Computed values

| crystal | space group | case | theory | remark | result | lab value |
|---|---|---|---|---|---|---|
| CsSmGeSe4 | P212121 | - | r2SCANh | - | unit cell dimension a 6.798 Å; b-axis lattice constant 7.132 Å; unit cell dimension c 18.538 Å | a = 6.707, b = 7.067, c = 18.334 Å (298 K, diffraction, on the paper's own axes) |
| Mn2CaO4 marokite | - | - | r2SCAN0 | - | unit cell dimension a 3.139 Å; b-axis lattice constant 9.929 Å; unit cell dimension c 9.636 Å | a = 3.147, b = 9.953, c = 9.672 Å (20 K, diffraction, on the paper's own axes) |
| Magnéli phase V5O9 | - | - | B3LYP | - | unit cell dimension a 5.544 Å; b-axis lattice constant 6.991 Å; unit cell dimension c 8.492 Å; unit cell angle ∠(b, c) 70.79 deg; lattice angle β 75.08 deg; interaxial angle gamma 72.18 deg | a = 5.47 Å (four-circle X-ray diffraction, on the paper's own axes) |
| Sr2CaWO6 | P21/c | - | rev-vdW-DF2 | - | unit cell dimension a 5.759 Å; b-axis lattice constant 5.885 Å; unit cell dimension c 10.029 Å; lattice angle β 125.20 deg | a = 5.77, b = 5.854 Å (powder X-ray diffraction, on the paper's own axes) |
| InBa2SbSe5 | Cmc21 | - | LAK | - | calculated direct gap Eg^dir 1.75 eV | - |
| In2EuAs2 | P63/mmc | - | r2SCANh | in its own antiferromagnetic order | magnetic moment per atom 0.00 μ_B/atom | saturation moment per atom = 1.38 μB (single crystal, in a saturating field, 2 K, magnetization isotherm) |
| ScRh3 | Pm-3m | - | rVV10 | - | magnetic moment per atom 0.00 μ_B/atom | - |
| Na2W2O7 (disodium ditungstate) | Cmce | - | HSEsol | - | unit cell dimension a 7.175 Å; b-axis lattice constant 11.839 Å; unit cell dimension c 14.711 Å | a = 7.216, b = 11.899, c = 14.716 Å (diffraction, on the paper's own axes) |
| antifluorite disodium telluride | - | - | PBE | - | volume 32.9 Å3/atom | volume = 32.42 Å³/atom (diffraction) |
| TiOCl (titanium(III) oxide chloride) | Pmmn | - | PBE0 | in its own antiferromagnetic order | magnetic moment per atom 0.00 μ_B/atom | - |
| pyrite-type SiP2 | Pa-3 | - | LDA | - | volume 15.1 Å3/atom | volume = 15.36 Å³/atom (diffraction) |
| alpha-dibismuth trimolybdenum dodecaoxide | - | crystal structure from r2SCAN with D4 dispersion | r²SCAN | of the electrons alone, at long wavelengths | optical refractive index 2.27; optical anisotropy Δn 0.150 | - |
| RbSb | P212121 | - | r2SCANh | - | calculated band gap 1.24 eV | band gap = 0.88 eV |
| SnCdTl2Se4 | I-42m | - | BEEF-vdW | - | unit cell dimension a 8.343 Å; unit cell dimension c 7.071 Å | a = 8.048, c = 6.857 Å (X-ray diffraction) |
| orthorhombic silicon(IV) sulfide | - | - | r²SCAN | - | calculated direct gap Eg^dir 3.61 eV | - |
| BiPS4 (bismuth tetrathiophosphate) | Ibca | - | optB86b-vdW | - | unit cell dimension a 10.998 Å; b-axis lattice constant 10.665 Å; unit cell dimension c 19.390 Å | a = 10.601, b = 11.112, c = 19.661 Å (diffraction, on the paper's own axes) |
| orthorhombic osmium diboride | Pmmn | - | rVV10 | - | effective isotropic shear modulus μ 173 GPa; aggregate Young's modulus 435 GPa; ν_iso 0.259; C11 528 GPa; C12 165 GPa; C13 117 GPa | Young's modulus = 410 GPa (polycrystal, nanoindentation) |
| Sn2Rh | I4/mcm | - | PBE+D3 | - | unit cell dimension a 6.423 Å; unit cell dimension c 5.678 Å | a = 6.411, c = 5.654 Å (CuAl2 type) |
| HoVO4 | I41/amd | - | SCAN | - | effective isotropic shear modulus μ 53.8 GPa; aggregate Young's modulus 144 GPa; ν_iso 0.339; C11 264 GPa; C12 56.3 GPa; C13 97.0 GPa | C11 = 246.4 GPa |
| spinel tin(IV) nitride | Fd-3m | - | r2SCAN+rVV10 | - | compression modulus 192 GPa | bulk modulus = 149 GPa (γ, spinel, equation of state) |
| Na3Si17 | Fd-3m | - | BEEF-vdW | - | unit cell dimension a 14.766 Å | a = 14.712 Å (clathrate-II, 300 K, synchrotron powder XRD) |
| ZnSeO3 (zinc selenite) | Pbca | - | PBE0 | - | E_f -1.13 eV per atom | ZnSeO3 (β): formation enthalpy = -652.7 kJ/mol (single crystal, 298.15 K, solution calorimetry) |
| epsilon-tellurium(IV) iodide | - | - | PBE | - | E_f -0.12 eV per atom | TeI4 (phase not stated): formation enthalpy = -41.1 kJ/mol (298 K) |
| BaMn2As2 | I4/mmm | - | optB88-vdW | - | E_f -0.72 eV per atom | - |
| spinel CoCr2O4 | Fd-3m | - | PBE | - | electronic contribution to the dielectric constant 10.9 | - |
| SnMgSrSe4 | Fdd2 | - | r2SCAN+rVV10 | - | E_f -1.29 eV per atom | - |
| orthorhombic trichromium dicarbide | - | - | revPBE | - | volume 8.9 Å3/atom | volume = 8.98 Å³/atom (diffraction) |
| KAsSe2 | Cc | - | optB88-vdW | - | unit cell dimension a 7.791 Å; b-axis lattice constant 10.439 Å; unit cell dimension c 12.814 Å; lattice angle β 109.08 deg | - |
| L12 Pt3Tm | - | - | r2SCAN+rVV10 | - | volume 16.4 Å3/atom | volume = 16.48 Å³/atom (diffraction) |
| antifluorite lithia | - | r2SCAN-optimized structure | an optimally tuned hybrid | - | calculated direct gap Eg^dir 8.94 eV | - |
| siderite (ferrous carbonate) | - | - | r²SCAN | - | C33 146 GPa; C44 40.7 GPa; C66 53.9 GPa | C33 = 125 GPa (by Brillouin spectroscopy), C44 = 41 GPa (by Brillouin spectroscopy), C66 = 59 GPa (give or take 3, by Brillouin spectroscopy) |
| YbAgGe | P-62m | - | SCAN | - | spin contribution to the Yb magnetic moment 0.00 μ_B | ordered moment = 1.62 μB (for Yb, neutron diffraction) |